| Compound | Symmetry | System | Method | Volume [Å³/atom] | experiment |
|---|---|---|---|---|---|
| PtNiGeSi | Pm | biaxially strained by +1% in the (100) plane | DFT (PBEsol) | 14.2 | - |
| Pb2AsTaO6 | Amm2 | uniaxial [001] strain of +1% | PET-OMAD-S (machine-learned potential) | 14.7 | - |
| WMoCrN3 | R32 | - | SevenNet-l3i5 (machine-learned potential) | 9.7 | - |
| SrCaTiO4 | I4mm | -2% biaxial strain in the (001) plane | rigid-ion Morse (force field) | 12.9 | - |
| CdAgZn2 | Fm-3m | - | DFT (PBEsol) | 16.0 | - |
| D022 MoAl3 | - | uniaxial [110] strain of +0.8% | DFT (PBE) | 15.3 | unstrained MoAl3 (Cm): volume 15.11 Å³/atom (diffraction) |
| ordered Ta0.5Nb0.5Co2 | R-3m | biaxially strained by +4.5% in the (0001) plane | DFT (PBEsol) | 12.9 | - |
| Sn4C3Ge | P3m1 | - | rev-vdW-DF2 | 19.0 | - |
| Cs2PbSnI6 | P4/m | biaxially strained by -1% in the (001) plane | PET-OMAD-S (machine-learned potential) | 45.2 | - |
| vacancy-ordered double perovskite Cs2WCl6 | Fm-3m | - | DFT (PBE) | 32.8 | volume 29.87 Å³/atom (293 K, diffraction) |
| TiTaAl6 | Cmmm | biaxially strained by +1.5% in the (010) plane | PET-OMAD-S (machine-learned potential) | 16.0 | - |
| hexagonal gallium phosphide | - | biaxially strained by -0.5% in the (0001) plane | DFT (PBE) | 20.7 | unstrained GaP (F-43m): volume 20.24 Å³/atom (diffraction) |